| crystal | space group | case | functional | result | observed |
|---|---|---|---|---|---|
| CH<sub>3</sub>SiNO | Pnma, no. 62 | pressure: 2 GPa | rVV10 | wavenumber of the lowest-lying optical phonon at the Brillouin zone centre (negative if imaginary) 64.27 cm⁻¹ | - |
| Al4 B3 P7 | Imm2, no. 44 | - | HSE | calculated smallest direct gap 1.661 eV | - |
| As3 Fe1 La2 Rh4 | P-4m2, no. 115 | - | PET-OMat-S (machine-learned potential) | incompressibility 132 GPa | - |
| ScFeMo4 | C2/m | - | PET-OMat-S (machine-learned potential) | incompressibility 177 GPa | - |
| Co3 Fe1 | P4/mmm, no. 123 | using the FeRu<sub>3</sub> cell parameters | PBEsol+DMFT | calculated energy band gap 0.0 eV | - |
| B4 Ga1 N3 P2 | R3m, no. 160 | - | r²SCAN | unit-cell parameter a 2.980 Å; cell parameter along the c axis 36.41 Å; ρ<sub>calc</sub> 3.858 g/cc; nearest-neighbor distance averaged over all atoms 1.724 Å | - |
| La2Pt2SiGe3 | Amm2 | - | r²SCAN | unit-cell parameter a 4.385 Å; b 4.426 Å; cell parameter along the c axis 17.16 Å; ρ<sub>calc</sub> 9.113 g/cc; nearest-neighbor distance averaged over all atoms 2.666 Å; shortest Pt nearest-neighbour distance 2.376 Å | - |
| magnesium monosulfide | P3m1, no. 156 | - | DD-r2SCANH | calculated smallest direct gap 5.691 eV | - |
| Pd1 Pt1 Si2 | Fm-3m, no. 225 | - | GGA-PBEsol | unit-cell parameter a 6.065 Å; ρ<sub>calc</sub> 10.65 g/cc; nearest-neighbor distance averaged over all atoms 2.626 Å; d<sub>min</sub>(Pt–any atom) 2.626 Å | - |
| C<sub>6</sub>H<sub>2</sub>F<sub>4</sub>O<sub>2</sub> | P2<sub>1</sub>/c, no. 14 | - | mBEEF | average electron effective mass 0.63 mₑ | - |
| Ti6GeSb | Pm-3 | - | r²SCAN | cell volume per atom 17 Å^3/atom | - |
| MoReS2Te2 | Imm2 | -0.8% biaxial strain in the (001) plane | rev-vdW-DF2 | DOS within ~0.4 eV of E<sub>F</sub> 0.414 states/eV per atom | - |
| beta-GaSe | P63/mmc | -1% uniaxial strain along [0001] | rev-vdW-DF2 | cell volume per atom 25 Å^3/atom | unstrained GaSe (P63/mmc): volume = 24.24 Å³/atom (diffraction) |
| C14H12O8S4 | P-1 | +2% biaxial strain in the (001) plane | TPSSh | calculated energy band gap 1.7 eV | - |
| Cu3Ti-type Cu<sub>3</sub>Sn | - | - | HSE | DOS within ~0.2 eV of E<sub>F</sub> 0.201 states/eV per atom | - |
| ordered SnSe<sub>0.5</sub>Te<sub>0.5</sub> | - | sheet | GGA-PBEsol | average electron effective mass 0.09 mₑ | - |